DFT (PBEsol) run on CdPbSSe (space group R3m) finished: V/N = 24 Å3/atom
MACE-MPA-0 (machine-learned potential) run on Co2FeTe4 (space group C2/m), at 5 GPa finished: V/N = 19 Å3/atom
SevenNet-l3i5+D3(BJ) (machine-learned potential) run on TiZr2HfO8 (space group I-42m), -3% uniaxial strain along [100] finished: V/N = 11 Å3/atom
PET-OMat-S (machine-learned potential) run on beta-Y2Si2O7 (space group C2/m), +1% uniaxial strain along [001] finished: V/N = 13 Å3/atom [measured: unstrained Y2Si2O7 (C2/m): volume = 12.92 Å³/atom (280 K, diffraction)]
DFT (PBEsol) run on Ge5Si (space group P3m1), +1.5% biaxial strain in the (11-20) plane finished: V/N = 23 Å3/atom
DFT (PBEsol) run on diamond cubic Si finished: V/N = 20 Å3/atom [measured: volume = 20.02 Å³/atom (diffraction)]
PET-OMAD-S+D3(BJ) (machine-learned potential) run on trigonal Te (space group P3121), at 8 GPa (remark: doubtful: this method may have relaxed the cell to another structure than the given one) finished: V/N = 25 Å3/atom [measured: Te (P3121) at ambient pressure: volume = 34.00 Å³/atom (diffraction)]
PET-OMAD-S (machine-learned potential) run on TiZrSi4 (space group Amm2) finished: V/N = 15 Å3/atom
SevenNet-0 (machine-learned potential) run on Ru2SrBaO6 (space group P4/mmm) finished: V/N = 13 Å3/atom
SevenNet-l3i5 (machine-learned potential) run on Ge3Si3N8 (space group Pm), -1.5% biaxial strain in the (100) plane finished: V/N = 11 Å3/atom
PET-OMat-S (machine-learned potential) run on NbTaN2 (space group P3m1), at 20 GPa finished: V/N = 12 Å3/atom
DFT (PBE) run on Ni12Dy2P7 (space group P-6) finished: V/N = 12 Å3/atom
DFT-LDA run on stishovite (SiO2) (space group P42/mnm), -1.2% uniaxial strain along [110] finished: V/N = 8 Å3/atom [measured: unstrained SiO2 (P42/mnm): volume = 7.75 Å³/atom (diffraction)]
vdW-DF2 run on WTiO4 (space group Pmmm), +1.5% biaxial strain in the (100) plane finished: V/N = 12 Å3/atom
DFT (PBEsol) run on Nb4MnC2S4 (space group P2/m), +1% uniaxial strain along [100] finished: V/N = 14 Å3/atom
revPBE run on SnGeSi6 (space group R3m) finished: V/N = 23 Å3/atom